Br5CrCs2O (No. 107) by CHGNet 0.3.0 (machine-learned potential) => volume per atom 34.5 Å3/atom
PdSe2Sn6 (No. 189) by N12 => volume per atom 24.3 Å3/atom
Fe2Pt5Zn (No. 139), spin polarisation off by r2SCAN+rVV10 => volume per atom 13.6 Å3/atom
MoO3 (molybdenum trioxide) (No. 63), +1.6% biaxial strain parallel to (100) by LDA => volume per atom 12.2 Å3/atom; vs experimental value: unstrained MoO3 (Pnma): volume 12.69 Å³/atom (diffraction)
Co7Mo (No. 187) by MACE-MPA-0 (machine-learned potential) => volume per atom 11.3 Å3/atom
Ru4TiW3 (No. 139) by OFR2 => volume per atom 14.6 Å3/atom
InSbSeTe2 (No. 166), ordering with R-3m symmetry, 33% of pairs unlike by rev-vdW-DF2 => volume per atom 30.3 Å3/atom
Zr2PdAg3Al2 (P3m1) by PBEsol => volume per atom 17.8 Å3/atom
ordered ZrS0.2Se1.8 (No. 156), 4.5 GPa by r2SCAN+D3(BJ) => volume per atom 22.9 Å3/atom
Ta4Os (I4/m) by mBEEF => volume per atom 16.4 Å3/atom
Co2Ni3Pt2 (No. 166), -2.4% [1-100] uniaxial strain by PET-OMat-S (machine-learned potential) => volume per atom 12.4 Å3/atom
Ge4Pd3Sr2Zn (No. 115), +0.5% [001] uniaxial strain by r²SCAN => volume per atom 19.9 Å3/atom
BrCl14P3 (No. 87), -3% [110] uniaxial strain by r²SCAN => volume per atom 26.2 Å3/atom
Ge4Ni4Ti3 (No. 71) by vdW-DF3-opt1 => volume per atom 13.5 Å3/atom
Co2TaTi5 (No. 115) by r²SCAN => volume per atom 14.9 Å3/atom
AgC4P3 (No. 46) by rev-vdW-DF2 => volume per atom 19.9 Å3/atom
YC (yttrium monocarbide) (No. 225) by r²SCAN => volume per atom 16.5 Å3/atom
Al4Pt2V (No. 166) by PBEsol (remark: not the ground state) => volume per atom 15.3 Å3/atom
P2ScZr (No. 166), +2.4% [0001] uniaxial strain by PET-MAD-S 1.6 (machine-learned potential) => volume per atom 18.8 Å3/atom
Al3MgRh4 (No. 65), +0.5% biaxial strain parallel to (001) by PBEsol => volume per atom 13.5 Å3/atom
Mn2FeCo (Amm2), +1% biaxial strain in the (001) plane by PBEsol => volume per atom 10.2 Å3/atom
CuGaO2 (copper gallium oxide) (No. 33), -1.6% biaxial strain parallel to (010) by r²SCAN => volume per atom 11.7 Å3/atom; vs experimental value: unstrained CuGaO2 (Pna21): volume 11.90 Å³/atom (293 K, diffraction)
Hg2SeTe2Zn (No. 156) by PET-OMat-S (machine-learned potential) => volume per atom 32.4 Å3/atom
CdCuLaPd (No. 160) by PET-OMat-S (machine-learned potential) => volume per atom 21.9 Å3/atom